Calculated properties

r2SCAN predicts that Cu2RhCo4Ni [P4/mmm] has a net spin moment of 1.18 μB per atom. optB88-vdW predicts that cubic Mg<sub>2</sub>Ge has a calculated direct gap E<sub>g</sub>,dir of 1.154 eV. In the lab, it shows a smallest direct gap of 1.64 eV (antifluorite, E0 transition at k = 0, tentative assignment, electroreflectance). WC predicts that hexagonal ScInO<sub>3</sub> [P6<sub>3</sub>/mmc] (remark: doubtful: it includes the strain energy of another functional's geometry) has a ΔH<sub>f</sub> of -2.56 eV atom⁻¹. r2SCAN gives In2Ga3As5 [Imm2] (+1% biaxial strain in the (001) plane) a ΔE vs. the undeformed cell of 1.483 meV per atom and an average in-plane stress (tensile positive) of 0.999 GPa. LDA (VWN) gives tetragonal Co<sub>3</sub>Ni<sub>2</sub> [P4/mmm] a DOS within ~0.2 eV of E<sub>F</sub> of 1.180 states/eV per atom, a spin polarisation in the vicinity of the Fermi level of -73.00 % and a largest local spin magnetic moment μ<sub>spin</sub> of 1.697 μ_B. mBEEF gives hexagonal Hf<sub>3</sub>Nb<sub>3</sub>Ge<sub>2</sub>Si [P-62m] an atomic volume of 17.6 Å³ per atom. optB88-vdW predicts that orthorhombic NiAg<sub>5</sub> [Cmmm] (in the PdAg<sub>5</sub> lattice) has a DOS within ~0.2 eV of E<sub>F</sub> of 0.389 states/eV per atom. vdW-DF gives Ca2FeMoO6 [P4/mmm] a DOS within ~0.2 eV of E<sub>F</sub> of 0.260 states/eV per atom, a spin polarisation in the vicinity of the Fermi level of -46.78 % and a largest local spin magnetic moment μ<sub>spin</sub> of 3.378 μ_B. Experimentally, Ca2FeMoO6 (P21/c) has an ordered moment of 4 μB (for Fe, neutron diffraction). r2SCAN+D3(BJ) gives orthorhombic AgCuS [Ima2] a median energy of optical excitations of 3.834 eV. PBEsol predicts that monoclinic Pb<sub>3</sub>Sn<sub>2</sub>HgSe<sub>6</sub> [C2/m] has an atomic volume of 26.7 Å³ per atom. HSE06 predicts that monoclinic K<sub>2</sub>ThCu<sub>2</sub>S<sub>4</sub> [C2/m] has an atomic volume of 23.4 Å³ per atom. r2SCAN predicts that tetragonal YNbO<sub>4</sub> [I4<sub>1</sub>/a] (at 8 gigapascals) has a calculated band gap of 4.32 eV. Experimentally, YNbO4 (C2/c) at ambient pressure has a band gap of 4.1 eV (powder, absorption edge and luminescence excitation). PBEsol gives titanite-type CaGe<sub>2</sub>O<sub>5</sub> [C2/c] (under +3.6% shear between [100] and [010]) an effective mass of electrons of 0.34 m_0. r2SCAN+SOC gives cubic Pt<sub>2</sub>Zn [Fd-3m] an atomic volume of 16.7 Å³ per atom. r2SCAN predicts that Mo2Ir3Ni3 [P-6m2] has an atomic volume of 13.3 Å³ per atom. r2SCAN predicts that Be2Zn3SSe4 [R3m] has a m<sub>h</sub>* (harmonic average over directions) of 0.389 m_0. r2SCAN predicts that hexagonal ordered NaZnGe<sub>0.5</sub>Sn<sub>0.5</sub> [P-6m2] has a ΔH<sub>f</sub> of -0.08 eV atom⁻¹. PBEsol gives orthorhombic TaNbNiAl<sub>5</sub> [Pmm2] a DOS within ~0.2 eV of E<sub>F</sub> of 0.633 states/eV per atom, a Hill shear modulus of 82.68 GPa, an isotropic Young's modulus in the Voigt–Reuss–Hill (VRH) scheme of 207.9 GPa, a ν<sub>H</sub> of 0.257, an aggregate compressional wave velocity V<sub>P</sub> of 6.270 km/s and a S-wave velocity of the polycrystalline material of 3.586 km/s. PBEsol gives trigonal La<sub>2</sub>N<sub>3</sub> [P-3m1] a softest optical mode frequency at q = 0 (negative if unstable) of 69.00 1/cm. LAK gives orthorhombic ordered NaIn<sub>0.5</sub>Ga<sub>0.5</sub>Se<sub>2</sub> [Amm2] an effective mass of electrons of 0.20 m_0. PET-MAD-S 1.6 (machine-learned potential) predicts that hexagonal In<sub>4</sub>SnC<sub>2</sub>S [P-6m2] has a softest optical mode frequency at q = 0 (negative if unstable) of -35.40 1/cm. HSE06 predicts that rhombohedral CaMg<sub>2</sub>As<sub>2</sub>O<sub>8</sub> [R-3] has a calculated direct gap E<sub>g</sub>,dir of 5.509 eV. PBEsol gives monoclinic AuAg<sub>4</sub>CuSn<sub>4</sub> [Pm] (-2% (001) biaxial strain) a calculated band gap of 0.00 eV. HSE06 predicts that monoclinic In<sub>5</sub>GaP<sub>4</sub>Sb<sub>2</sub> [Cm] ((001) plane strained biaxially by +1.6%, remaining dimensions unchanged) has a calculated band gap of 0.35 eV.